## ordered In<sub>0.6</sub>Al<sub>0.4</sub>P<sub>0.2</sub>Sb<sub>0.8</sub> [C2], (001) in-plane biaxial strain of -3%
PBEsol results
hole mass (harmonic mean over directions): 0.123 m_e
energy relative to the unstrained cell: 16.36 meV/atom
mean in-plane stress, positive in tension: -2.806 GPa

## Cu<sub>3</sub>Fe [I4/mmm]
HSE03 results
net magnetic moment: 0.9 μB/atom

## C<sub>23</sub>H<sub>25</sub>NO<sub>4</sub> [P-1]
HSE06+D3(BJ) results
remark: doubtful: the cell isn't fully relaxed
volume: 9 Å³/atom
experiment: volume = 9.66 Å³/atom (173 K, diffraction)

## Ga<sub>4</sub>NPAs<sub>2</sub> [P-4m2]
N12-SX results
calculated smallest direct gap: 0.903 eV
median energy of the optical transitions: 5.271 eV

## NaCdF3 [R3c], +2% uniaxial strain along [11-20]
PBEsol results
median energy of the optical transitions: 11.07 eV
energy relative to the unstrained cell: 0.835 meV/atom
uniaxial stress, positive in tension: 1.098 GPa

## Al<sub>3</sub>Cu<sub>8</sub>CoTi<sub>4</sub> [P4/mmm], (001) in-plane biaxial strain of -0.8%
HSE06 results
remark: doubtful: the cells may be in different spin or electronic states, so their differences needn't come from the stated change
density of states within about 0.4 eV of the Fermi level: 0.380 states/eV per atom
spin polarisation near the Fermi level: 8.96 %
largest spin moment on one atom: 2.083 μB

## CrPTe3 [C2/m], +2% biaxial strain in the (001) plane
rev-vdW-DF2 results
lattice constant a: 7.000 Å
lattice constant b: 11.96 Å
lattice constant c: 6.963 Å
density: 5.630 g/cm³
mean distance to the nearest neighbour: 2.587 Å
shortest distance from Cr to its first shell of neighbours: 2.724 Å

## PbSi<sub>4</sub>O<sub>9</sub> [C2]
HSE06 results
calculated band gap: 4.9 eV

## ordered BaAu<sub>3</sub>Si<sub>0.5</sub>Ge<sub>0.5</sub> [P4mm]
LDA results
density of states within about 0.2 eV of the Fermi level: 0.486 states/eV per atom

## Al<sub>3</sub>Ru<sub>4</sub>Nb [Cmmm], (100) in-plane biaxial strain of -1.6%
rMS-RPBEl results
density of states within about 0.2 eV of the Fermi level: 0.425 states/eV per atom

## CuGaSiTe4 [I-4]
mTASK results
hole mass (harmonic mean over directions): 0.356 m_e

## Bi<sub>4</sub>Au<sub>4</sub>Ca [I4/m]
HSE06 results
volume: 27 Å³/atom